Computed values

BaSrRu₂O₆ (Imm2) / rSCAN / N(E) within ~0.2 eV of E_F: 0.242 states/eV per atom / spin polarization near the Fermi level: -84.67 % / largest atomic spin magnetic moment: 1.402 Bohr magnetons
Ga₄TeSe₂S (P3m1), (0001)-plane biaxial strain: -3.6% / PBE+D3(BJ) / lowest zone-center optical phonon frequency (negative if imaginary): 19.12 cm⁻¹
HfSn₃O₈ (C2/m), under biaxial strain of +2.4% in the (001) plane, other dimensions fixed / SevenNet-l3i5 (machine-learned potential) / strain energy: 18.67 meV per atom / average in-plane normal stress (+ tensile, − compressive): 9.392 GPa
AgInSeS (I212121), -1% biaxial strain in the (010) plane / PBE (remark: doubtful: the gap is so narrow that the bands may be crossed or inverted) / calculated direct gap E_g,dir: 0.144 eV
Ti₆ZnSn (P-6m2), (11-20)-plane biaxial strain: +0.5% / PBE / strain energy: 0.512 meV per atom / average in-plane normal stress (+ tensile, − compressive): 0.980 GPa
lead zirconate titanate 50/50 (P4mm), under biaxial strain of -3% in the (100) plane, other dimensions fixed / PET-MAD-S 1.6+D3(BJ) (machine-learned potential) / strain energy: 22.82 meV per atom / average in-plane normal stress (+ tensile, − compressive): -9.935 GPa
cubic SrTiO3 (Pm-3m), +1.5% uniaxial strain along [111] / PBEsol / average electron effective mass: 0.55 mₑ [observed: SrTiO3 (Pm-3m): electron mass = 1.5 mₑ (a cyclotron mass, at a low temperature, by quantum oscillations, on electron-doped single crystals)]
NbWMo₂Se₈ (Imm2), (010)-plane biaxial strain: -0.75% / PBE+D3(BJ) (remark: doubtful) / N(E) within ~0.4 eV of E_F: 0.268 states/eV per atom
21R-SiC (R3m), -1.6% biaxial strain in the (0001) plane / PBEsol / atomic volume: 10.1 Å³/atom [observed: unstrained SiC (P3m1): volume = 10.34 Å³/atom (diffraction)]
cubic cadmium monosulfide (F-43m), +1% [001] uniaxial strain / PET-OMat-S (machine-learned potential) / strain energy: 0.285 meV per atom / applied uniaxial stress (σ > 0 for tension): 0.331 GPa
HfTaNb2N4 (P4/mmm) / SevenNet-0 (machine-learned potential) (remark: without LO-TO splitting) / highest phonon wavenumber at q = 0 (without LO–TO splitting): 650 cm⁻¹
BaPbHf2O6 (P4/mmm), +2.25% biaxial strain in the (110) plane / PBEsol / unit-cell edge length a: 4.146 Å / c-axis lattice parameter: 8.444 Å / ρ_calc: 9.130 g/cm³ / mean nearest-neighbor separation: 2.241 Å / d_min(Pb–first shell): 2.875 Å / longest Pb–neighbour distance in the first coordination sphere: 2.987 Å
thallium lead triiodide (Pm-3m) / PBE / direction-averaged hole mass m_h (harmonic mean): 0.143 mₑ / polycrystalline shear modulus in the Voigt-Reuss-Hill approximation: 5.31 GPa / VRH-averaged elastic modulus E: 14.27 GPa / c11: 37.24 GPa / c12: 4.30 GPa
Pb₂BiTaO₆ (Amm2) / PBEsol / unit-cell edge length a: 8.067 Å / length of lattice vector b: 6.326 Å / c-axis lattice parameter: 6.524 Å / ρ_calc: 8.981 g/cm³ / mean nearest-neighbor separation: 2.068 Å / d_min(Ta–first shell): 1.849 Å
B1 scandium(III) nitride, in the HfN lattice / PBEsol / Poisson's ratio ν_H in the Hill approximation: 0.182 / longitudinal sound velocity v_l (polycrystalline): 9.734 km/s / v_t (polycrystal): 6.070 km/s / Debye characteristic temperature from elastic data: 885.6 K [observed: unstrained ScN (Fm-3m): Debye temperature = 721 K]
V₂HF (P-4m2) / MACE-MPA-0 (machine-learned potential) (remark: doubtful: it relaxed to a cell whose proportions differ from the given one's by over 8%; without LO-TO splitting) / highest phonon wavenumber at q = 0 (without LO–TO splitting): 1030 cm⁻¹
rhombohedral BaTiO3 (R3m), -2% uniaxial strain along [0001] / PBEsol / calculated band gap: 2.43 eV [observed: unstrained BaTiO3 (tetragonal, P4mm): band gap = 3.3 eV]
GaInZr₂N₄ (Cmmm) / WC / N(E) within ~0.2 eV of E_F: 0.256 states/eV per atom
Fe₂Co₃Ni₃ (P-4m2) / EAM (force field) / polycrystalline shear modulus in the Voigt-Reuss-Hill approximation: 60.31 GPa / VRH-averaged elastic modulus E: 160.7 GPa / c11: 193.2 GPa / c12: 143.7 GPa / c13: 143.1 GPa / c33: 193.0 GPa
La₂Ni₂I (P-6m2) / PBEsol+SOC / N(E) within ~0.2 eV of E_F: 0.927 states/eV per atom
PtFe (Pm-3m) / PBE (remark: not the ground state; without LO-TO splitting) / highest phonon wavenumber at q = 0 (without LO–TO splitting): 160 cm⁻¹
ordered W₀.₅Mo₀.₅Se₂ (P-6m2), (0001)-plane biaxial strain: +1.6% / GFN1-xTB (tight binding) / direction-averaged hole mass m_h (harmonic mean): 0.612 mₑ / strain energy: 5.404 meV per atom / average in-plane normal stress (+ tensile, − compressive): 2.699 GPa
Li4PH (I41/a) / r2SCAN+D4 / low-frequency dielectric constant: 14.6
MgZnO2 (Cm) / PBE / direction-averaged hole mass m_h (harmonic mean): 0.870 mₑ
Si₆O (P-31c), in the Ge₆O lattice / PBE / N(E) within ~0.4 eV of E_F: 0.464 states/eV per atom
CaBe₂As₂ (P-3m1), +2% [0001] uniaxial strain / PET-OMAD-S+D3(BJ) (machine-learned potential) (remark: without LO-TO splitting) / highest phonon wavenumber at q = 0 (without LO–TO splitting): 472 cm⁻¹
delta-niobium(III) nitride / PBE (remark: without LO-TO splitting) / highest phonon wavenumber at q = 0 (without LO–TO splitting): 368 cm⁻¹
Ti₂TaCo₆Al₃ (Pmm2), (001)-plane biaxial strain: +1% / EAM (force field) / atomic volume: 14.0 Å³/atom
Ba8As4OH2 (I4/mmm), +1% uniaxial strain along [001], other dimensions held / PBEsol / strain energy: 0.748 meV per atom / applied uniaxial stress (σ > 0 for tension): 0.797 GPa
Bi₂Se (P-3m1), (10-10)-plane biaxial strain: -2.4% / SevenNet-l3i5 (machine-learned potential) / atomic volume: 31.7 Å³/atom
Mg₄HfSiO₈ (C2/m) / r²SCAN / average electron effective mass: 0.46 mₑ
MoVN₂ (P4/mmm), in the NbVN₂ lattice / PBEsol / mean nearest-neighbor separation: 2.122 Å / mean distance d_avg of the 6 nearest atoms from the Mo site: 2.125 Å